We ran OFR2 on pyrite-type NiS₂ in Pa3̄ and found that its average volume per atom is 14.7 Å^3/atom. Measurements on it find a volume of 15.24 Å³/atom (135 K, diffraction).